formula & space group & system & theory & V/N [Å³ per atom] & expt. \\
\hline
Mo & Im-3m & +1% uniaxial strain along [111] & PET-MAD-S 1.6 (machine-learned potential) & 15.9 & unstrained Mo (Im-3m): volume = 15.59 Å³/atom (diffraction) \\